First-principles data

Calculations on NbTaSbO7F (Amm2, No. 38) with SevenNet-0+D3(BJ) (machine-learned potential) yield a volume per atom of 12.4 A^3/atom.

With r2SCAN meta-GGA, we obtain for Sc5Ru4Ga (P4/mmm) a volume per atom of 16.8 A^3/atom.

Calculations on V2Co2Au (P4/mbm) with DFT (PBEsol) yield a volume per atom of 12.4 A^3/atom.

With r2SCAN meta-GGA, we obtain for AgRbI2 (I-4m2, No. 119) a volume per atom of 39.4 A^3/atom.

With r²SCAN+D3(BJ)-ATM, we obtain for ScAuAl (P-62c) a volume per atom of 18.2 A^3/atom.

Calculations on ordered Fr2Sb0.5As2.5 (Cm, No. 8) with HSE06 hybrid DFT yield a volume per atom of 44.7 A^3/atom.

Calculations on rock salt ZrAs with PET-OMAD-S (machine-learned potential) yield a volume per atom of 19.7 A^3/atom. Measurements on ZrAs (P63/mmc) find a volume of 20.16 Å³/atom (diffraction).

With DFT (PBEsol), we obtain for MgNa4Ge2Se6 (C2, No. 5) a volume per atom of 23.9 A^3/atom.

Calculations on In2Te4S (C2/m, No. 12) with PET-MAD-S 1.6+D3(BJ) (machine-learned potential) yield a volume per atom of 31.8 A^3/atom.

Calculations on PbCaZnS3 (Cmcm) with r2SCAN meta-GGA yield a volume per atom of 23.4 A^3/atom.

With WC, we obtain for ordered Mg0.4Cd0.6S (I-4m2, No. 119) a volume per atom of 24.2 A^3/atom.

Calculations on Mg2Cd3SeSTe3 (C2221) with DFT (PBEsol) yield a volume per atom of 30.6 A^3/atom.